Computed values

crystal	space group	case	experimental value	method	remark	result
InGa2Al3Sb6	P3m1, #156	(11-20) plane strained biaxially by -1%	-	HSE06	-	theoretical energy band gap 0.75 eV
Sc2GaC	P6_3/mmc, #194	-	-	HSE06	-	V/N 17.3 Å^3/atom
Pt2CuZn5	I4/mmm, #139	-	-	PBEsol	-	lowest optical-branch frequency at the BZ center (negative for an imaginary mode) 54.12 1/cm; basal-plane ρe-ph at room temperature 10.62 μΩ cm; phonon-induced electrical resistivity in the c direction at room temperature 8.182 μΩ cm; electron-phonon coupling parameter 0.393; mean free path of electrons at room temperature 9.916 nm
SnGe2Si5	I-42m, #121	-	-	r²SCAN50	-	V/N 21.8 Å^3/atom
Ga8TeSe7	P3m1	-0.75% uniaxial strain along [11-20]	-	GLLB-SC	-	theoretical energy band gap 1.12 eV
tantalum (Ta)	Pm-3n, #223	-	Ta (P-421m): volume = 18.34 Å³/atom (diffraction)	BEEF-vdW	-	V/N 18.8 Å^3/atom
V2In	I4/mmm, #139	+3% [001] uniaxial strain	-	HISS	-	V/N 15.8 Å^3/atom
Ba2LaNbO6	C2/m, #12	-1% [010] uniaxial strain	-	r²SCAN+D3(BJ)	without LO-TO splitting	highest Γ-point phonon frequency 774 1/cm
PtNi5	Cmmm	-	-	r2SCAN	-	calculated density 11.82 g/cc; average nearest-neighbor distance 2.483 Å; lattice parameter along the a axis 3.586 Å; b 10.67 Å; cell length c 3.586 Å; average of the 12 shortest interatomic distances from the Pt site 2.552 Å
Ti2Ge3C5	R3m, #160	-	-	DD-RSH-CAM	-	theoretical energy band gap 1.49 eV
BeCdO2	I-42d	-1% uniaxial strain along [100]	-	HSE06	-	theoretical Eg^dir 3.008 eV
Ba3SrAu4Sn2	C2, #5	-	-	PBEsol	-	polycrystalline longitudinal sound velocity 2.945 km/s; aggregate shear-wave velocity VS 1.520 km/s; θD from elastic constants 165.9 K
Li2AlBSe4	I-4, #82	-	-	HSE06	-	V/N 20.5 Å^3/atom
BaAg2GeSSe3	P1, #1	-	-	HSE06	-	maximum first-shell bond length around sulfur 2.796 Å
cristobalite-type boron arsenate	-	-	-	PBEsol	without LO-TO splitting	highest Γ-point phonon frequency 941 1/cm
Ga3AlSb2As2	Pm, #6	-	-	PBEsol	-	Voigt–Reuss–Hill shear modulus 34.33 GPa; Young's modulus (Voigt–Reuss–Hill average) 86.43 GPa; highest zone-center phonon frequency of the computed cell 334.5 1/cm; energy of mixing ΔE_mix (reference states: Ga3AlAs4 and Ga3AlSb4, both in space group Pm) 19.27 meV per atom; Poisson's ratio (Voigt–Reuss–Hill average) 0.259; hardness (Vickers, empirical estimate) 5.184 GPa